Calculated properties

Compound	Space group	Case	Functional	Remark	VBM depth below vacuum [eV]	expt.
2H-Ge	-	(10-10) face, H-terminated 13.9 Å slab	SCAN	-	4.37	-
K5Cl3Br2	C2/m	(100) surface, 19.9 Å film	HSE06@PBE	-	7.31	-
brucite (MgH2O2)	-	2D form, 1-layer	r²SCAN+D4	-	4.82	-
HfZrO4	Pmmn, #59	(100) face, t_film = 3.6 Å	rev-vdW-DF2	-	6.44	-
MnCl3	P3212, #153	2D form, 2-layer-thick film	rVV10	not the ground state	6.62	-
Ge5S7Se3	-	2D form	HSE03	doubtful	6.16	-
MnZnSe2	P3m1, #156	(11-20) face, t_film = 8.1 Å	DFT-LDA	-	5.04	-
Pt3S2Se4	C2/m	sheet, 1 layer	rev-vdW-DF2	-	5.90	-
rock-salt BaSe	Fm-3m	(001) surface, 16.7 Å film	r²SCAN	-	4.45	BaSe (cubic, Fm-3m): ionisation energy = 4.7 eV (298 K, photoelectric threshold)
zinc-blende ZnSe	F-43m	(110) surface, 8.0 Å film	GGA-PBEsol	-	5.70	ionisation energy = 6.82 eV ((110) face)
beta-CuI	P63mc, #186	(10-10) face, t_film = 14.5 Å	HSE	-	5.52	CuI (F-43m): ionisation energy = 6 eV (photoemission threshold)
ScCoTe	F-43m, #216	(110) face, t_film = 6.4 Å	GGA-PBE	-	3.55	-
MgZnO2	R-3m, #166	(11-20) face, t_film = 9.0 Å	GGA-PBE	-	4.42	-
Mg5ZnO6	C2/m, #12	(100) face, t_film = 6.3 Å	RPBE	-	4.72	-
Hg2STe	P3m1, #156	(11-20) face, t_film = 4.4 Å	GGA-PBE	-	5.21	-
chalcopyrite CuInSe2	I-42d, #122	(110) face, t_film = 6.1 Å	DFT-LDA	-	5.45	CuInSe2 (I-42d): ionisation energy = 5.65 eV (single crystal, (011) face, photoelectron spectroscopy)
ferroelectric LiTaO3	-	(11-20) face, t_film = 5.2 Å	PBE0@PBE	-	7.90	-
Na3SbS4	I-43m, #217	(001) face, t_film = 14.2 Å	r²SCAN	-	6.49	-
M'-YTaO4	-	(010) face, t_film = 16.3 Å	HSE06@PBE	-	8.84	-
ScInN2	P3m1, #156	(11-20) face, t_film = 3.5 Å	GGA-PBE	-	4.47	-
CaAl2Si2	P-3m1, #164	(11-20) face, t_film = 8.3 Å	GGA-PBEsol	-	3.91	-
CdCl2	R-3m, #166	2D form, 1-layer	revPBE+D3(BJ)	-	7.92	-
Ga4P2AsSb	Cm, #8	(010) face, t_film = 6.0 Å	DFT-LDA	-	5.19	-
MoW3S8	R3m, #160	2D form, 1-layer	r²SCAN+D3(BJ)	-	5.96	-